Calculated properties

According to PET-MAD-S 1.6 (machine-learned potential), rock-salt ScN (Fm-3m) (+1.2% uniaxial strain along [110]) has a volume of 11.3 Å³/atom. When unstrained ScN (Fm-3m) is measured, the volume is 10.94 Å³/atom (diffraction).

According to MACE-MPA-0 (machine-learned potential), HfNbTiO6 (Imm2) has a volume of 10.4 Å³/atom.

According to PBE, CoNiGeSi (#11) (+0.75% uniaxial strain parallel to [001]) has a lattice constant a of 5.233 Å, a lattice constant b of 3.289 Å, a lattice constant c of 5.967 Å, a density of 7.059 g/cm³, a mean distance to the nearest neighbour of 2.309 Å and a shortest distance from Si to its first shell of neighbours of 2.260 Å.

At the PBEsol level, Na₂Zn₂SiSe (#99) (remark: doubtful: the gap is so narrow that the bands may be inverted) shows a hole mass (harmonic mean over directions) of 0.224 m_e.

According to r2SCAN, HfZr2MoO8 (Pmm2) (remark: doubtful: it includes the strain energy of another functional's geometry) has a formation energy of -3.33 eV/atom.

According to PET-OMat-S (machine-learned potential), trigonal Se (P3121) has a lowest optical phonon at the zone centre (negative if imaginary) of 83.53 cm⁻¹.

At the PBE0@PBE level, SnGe₃HfSiN₈ (#6) (+0.75% uniaxial strain parallel to [100]) (remark: doubtful: the step to a band edge, which was taken from another method's bands, may not hold here) shows a computed band gap of 3.43 eV.

According to PBE, Co2Si-type dinickel germanide (biaxially strained by -2% in the (100) plane) has a density of states within about 0.4 eV of the Fermi level of 0.452 states/eV per atom, an energy relative to the unstrained cell of 7.373 meV/atom and a mean in-plane stress, positive in tension of -4.924 GPa.

At the SevenNet-0+D3(BJ) (machine-learned potential) level, LiAlO2 (P41212) shows a volume of 10.5 Å³/atom. In experiments on it, the volume is 10.43 Å³/atom (345 K, diffraction).

According to PBE, nickel monoxide (#166) (biaxially strained by +1.5% in the (0001) plane) (remark: doubtful) has a strain normal to the (0001) plane of -1.890 %.

According to PBEsol, CoNi₂Si₆ (#71) has a longest distance from Si to its first shell of neighbours of 2.328 Å.

At the LDA level, W₂SeTe₃ (#12) shows a hole mass (harmonic mean over directions) of 1.368 m_e, a shear modulus (Hill average) of 43.38 GPa, a Young's modulus (Hill average) of 103.0 GPa, a highest zone-centre vibration of the computed cell of 264.1 cm⁻¹, an energy relative to the Imm2 order with 36% unlike pairs of -2.179 meV/atom and a Poisson's ratio (Hill average) of 0.187.